Calculations on gold tin bismuth antimonide (Au4Sn2BiSb) in F222 with DFT (LDA) yield a density of states within about 0.4 eV of the Fermi level of 0.449 states/eV per atom.
With mBEEF, we obtain for NbMoSi2C4 in P3m1 (P3m1 site ordering, fraction of unlike pairs = 10%) (remark: doubtful: the average over energy may be far from the value at the Fermi level itself, and can even change the other way) a density of states within about 0.4 eV of the Fermi level of 0.375 states/eV per atom.
With DFT (r2SCAN), we obtain for Pd5Ag2Cu2Sn3 in Imm2 (-1.2% uniaxial strain along [001]) a density of states within about 0.4 eV of the Fermi level of 0.366 states/eV per atom, an energy relative to the unstrained cell of 0.295 meV/atom and a uniaxial stress, positive in tension of -0.432 GPa.
With MS2, we obtain for La6AsP4Bi in C2/m a density of states within about 0.4 eV of the Fermi level of 0.175 states/eV per atom.
Calculations on W2Mo2NbCrC6 in Cm (biaxially strained by -3.6% in the (001) plane) with HISS yield a density of states within about 0.4 eV of the Fermi level of 0.203 states/eV per atom, an energy relative to the unstrained cell of 74.88 meV/atom and a mean in-plane stress, positive in tension of -35.32 GPa.
With HISS, we obtain for the Co-Ni compound Co7Ni5 in Pmm2 (+3% uniaxial strain parallel to [001]) a density of states within about 0.4 eV of the Fermi level of 0.288 states/eV per atom, a spin polarisation near the Fermi level of -26.83 % and a largest spin moment on one atom of 2.306 μB.
With DFT-PBEsol, we obtain for cobalt titanium silicide (Co6TiSi4) in P-6m2 a density of states within about 0.4 eV of the Fermi level of 0.761 states/eV per atom.
Calculations on GeAs2Te4 in R-3m (R-3m site ordering, fraction of unlike pairs = 20%) with vdW-DF2 yield a density of states within about 0.4 eV of the Fermi level of 0.190 states/eV per atom.
Calculations on InBi4Se7 in P-3m1 (+2% biaxial strain in the (0001) plane) with HISS+SOC (remark: doubtful: the average over energy may be far from the value at the Fermi level itself, and can even change the other way) yield a density of states within about 0.4 eV of the Fermi level of 0.262 states/eV per atom.
With SOGGA, we obtain for Na2Sn3GeTe6 in C2/m (lattice fixed to that of Ag2Sn3GeTe6) a density of states within about 0.4 eV of the Fermi level of 0.376 states/eV per atom.
Calculations on Mo2Se3Te in P-1 (P-1 site ordering, fraction of unlike pairs = 41%) with DFT (r2SCAN) yield a density of states within about 0.4 eV of the Fermi level of 0.268 states/eV per atom.
Calculations on magnesium vanadium oxide (MgV2O4) in Cmcm (moments aligned ferromagnetically) with BEEF-vdW yield a density of states within about 0.4 eV of the Fermi level of 0.628 states/eV per atom, a spin polarisation near the Fermi level of 82.64 % and a largest spin moment on one atom of 1.599 μB. In the lab, MgV2O4 (tetragonally distorted spinel, I-4m2) shows an ordered moment of 0.47 μB (for V, neutron diffraction).
Calculations on gold tin antimonide (AuSnSb) in P4_222 with DFT-PBEsol yield a density of states within about 0.4 eV of the Fermi level of 0.387 states/eV per atom.
Calculations on the Np-Sn compound NpSn3 in P4/mmm with hybrid DFT (HSE06) yield a density of states within about 0.4 eV of the Fermi level of 0.431 states/eV per atom and a largest spin moment on one atom of 3.866 μB. In experiments on NpSn3 (AuCu3 type, Pm-3m), the ordered moment is 0.29 μB (for Np, from Mössbauer effect, not neutrons).
Calculations on Mn3CrCoGe3 in P6322 with DFT-PBEsol yield a density of states within about 0.4 eV of the Fermi level of 0.822 states/eV per atom, a spin polarisation near the Fermi level of -26.07 % and a largest spin moment on one atom of 2.909 μB.
Calculations on the Mg-Zr-Ta compound Mg5ZrTa3 in C2/m (C2/m site ordering, fraction of unlike pairs = 50%) with DFT (r2SCAN) yield a density of states within about 0.4 eV of the Fermi level of 0.545 states/eV per atom and an energy relative to the Imm2 order of 1.758 meV/atom.